Simulation summary

Calculations on Co2AgNi5 in P2, no. 3 (+0.75% biaxial strain parallel to (001)) with DFT-PBEsol yield an atomic volume of 11.3 Å3/atom. Calculations on Au2AgSn in R3m, no. 160 (using the Au2CuSn cell parameters) with BEEF-vdW yield a calculated band gap Eg of 0.00 eV. Calculations on VRhCoPt in Pmmm, no. 47 with PBEsol+SOC yield an average DOS within approximately ±0.2 eV of the Fermi level of 0.824 states/eV per atom, a maximum site-projected spin moment of 0.867 Bohr magnetons and a maximum absolute site-resolved orbital moment m_orb of 0.016 Bohr magnetons. Calculations on ordered AgAl0.25Ga0.75Se2 in C2, no. 5 (using the Ag4AlGa3S8 cell parameters) with DFT-r2SCAN (remark: doubtful: the cells may differ in a second way, such as a distortion that only some of them made, so their differences needn't come from the stated change) yield an effective mass of electrons of 0.15 m_0. With rSCAN, we obtain for Ta4W2Mo3 in P-3m1, no. 164 (remark: doubtful: it includes the strain energy of another functional's geometry) a ΔEf of -0.15 eV/atom. Calculations on chalcopyrite magnesium silicon arsenide (applied [100]–[001] shear of +0.75%) with DFT-r2SCAN yield a median of the optical transition energies of 4.536 eV, an elastic strain energy of 0.197 meV per atom and a shearing stress of 0.360 GPa. With DFT-r2SCAN, we obtain for ordered Y2Se0.5Te2.5 in C2/m, no. 12 an atomic volume of 34.1 Å3/atom. Calculations on CrMoO6 in P4/mmm with DFT-PBEsol yield an atomic volume of 12.6 Å3/atom. Calculations on IrMn in P4/mmm, no. 123 (+1% biaxial strain parallel to (001)) with HISS yield a calculated band gap Eg of 0.00 eV. With DFT-HSE06, we obtain for a nanosheet of zirconium nitride iodide (using the UNI cell parameters) a calculated smallest direct gap of 2.633 eV. With DFT-r2SCAN, we obtain for Rb2PbSe2O8 in R-3m, no. 166 a ΔEf of -1.36 eV/atom. With DFT-r2SCAN, we obtain for ZrSi5Ge6 in P3m1, no. 156 an average DOS within approximately ±0.4 eV of the Fermi level of 0.202 states/eV per atom. With MACE-MPA-0 (machine-learned potential), we obtain for Sr2CaHf3O9 in Pm an atomic volume of 13.6 Å3/atom. Calculations on NiAu in R-3m, no. 166 (using the PdAu cell parameters) with DFT-r2SCAN yield a spin polarization ratio near the Fermi energy of -75.78 % and a maximum site-projected spin moment of 0.792 Bohr magnetons. With DFT-HSE06, we obtain for Pb2AlBiO6 in I4/m, no. 87 a crystal density of 9.765 g/cm³, a ⟨dNN⟩ of 2.089 angstrom, a length of lattice vector a of 5.604 angstrom, a unit-cell parameter c of 8.083 angstrom and a ⟨d⟩ from the Pb site to its 8 NNs of 2.722 angstrom. Calculations on Sr2BiPO6 in Cmc21, no. 36 with MACE-MPA-0 (machine-learned potential) yield a G_VRH of 23.44 GPa, an isotropic Young's modulus in the Voigt–Reuss–Hill (VRH) scheme of 60.90 GPa, a Hill-averaged Poisson ratio of 0.299, a longitudinal acoustic velocity (polycrystalline average) of 3.997 km/s, a polycrystalline transverse sound velocity of 2.140 km/s and a Debye temperature from elastic wave velocities of 279.0 K. With rev-vdW-DF2+SOC, we obtain for MnRuSe2 in P-4m2, no. 115 a net spin moment of 0.52 μ_B/atom. With EAM (force field), we obtain for TiPtPb in F-43m, no. 216 a G_VRH of 10.89 GPa, an isotropic Young's modulus in the Voigt–Reuss–Hill (VRH) scheme of 31.57 GPa, an elastic stiffness coefficient c11 of 132.0 GPa, an elastic stiffness coefficient c12 of 89.50 GPa, an elastic stiffness coefficient c44 of 6.72 GPa and a Hill-averaged Poisson ratio of 0.449. Calculations on CuCoF4 in Immm, no. 71 with CHGNet 0.3.0 (machine-learned potential) yield an atomic volume of 11.8 Å3/atom. Calculations on La4PbAsTe2 in P2/m, no. 10 with MACE-MPA-0 (machine-learned potential) yield a G_VRH of 28.25 GPa, an isotropic Young's modulus in the Voigt–Reuss–Hill (VRH) scheme of 71.19 GPa, a Hill-averaged Poisson ratio of 0.260, a longitudinal acoustic velocity (polycrystalline average) of 3.603 km/s, a polycrystalline transverse sound velocity of 2.052 km/s and a Debye temperature from elastic wave velocities of 210.0 K. With DFT-PBEsol, we obtain for BaSn in R-3m, no. 166 an atomic volume of 38.9 Å3/atom. In the lab, BaSn (Cmcm) shows a volume of 38.53 Å³/atom (diffraction). With HSE12s, we obtain for Ba3SrZn3H14 in P31m, no. 157 a calculated smallest direct gap of 2.864 eV. With DFT-PBEsol, we obtain for BaBiCuTe3 in Cmcm, no. 63 a calculated band gap Eg of 0.74 eV. Calculations on silver bismuth ditelluride in I-42d, no. 122 with PBEsol+D3 yield an atomic volume of 35.7 Å3/atom. Experimentally, AgBiTe2 (P-3m1) has a volume of 29.89 Å³/atom (diffraction). Calculations on Ti2MnNi2CoAl2 in P-4m2 with DFT-PBEsol yield an average DOS within approximately ±0.2 eV of the Fermi level of 0.634 states/eV per atom. Calculations on LiSr2AuO4 in P4/mmm, no. 123 with vdW-DF-C09 yield an atomic volume of 13.8 Å3/atom. Calculations on Cu3TaS3Te in R3m, no. 160 (uniaxially strained by +2% along [1-100]) with MACE-MPA-0 (machine-learned potential) yield an elastic strain energy of 1.428 meV per atom and a uniaxial tensile stress (negative in compression) of 1.001 GPa. Calculations on PuGa in R-3m with v2-sregTM (remark: not the ground state) yield a net spin moment of 2.12 μ_B/atom. Calculations on NiV2O6 in Cmmm with DFT-r2SCAN yield a maximum site-projected spin moment of 1.508 Bohr magnetons. Calculations on Nb2TaSiGe5 in C2, no. 5 (-2.4% biaxial strain parallel to (001)) with DFT (LDA) yield an average DOS within approximately ±0.2 eV of the Fermi level of 0.410 states/eV per atom. Calculations on Ti3SbO2 in P-3m1, no. 164 with DFT-HSE06 yield a minimum optical phonon frequency ω_min at the Γ point (imaginary modes negative) of 39.17 cm⁻¹. With DFT-r2SCAN, we obtain for TaV2Rh3Ni6 in C2/m (+3% biaxial strain in the (100) plane) (remark: doubtful) an elastic strain energy of 30.47 meV per atom.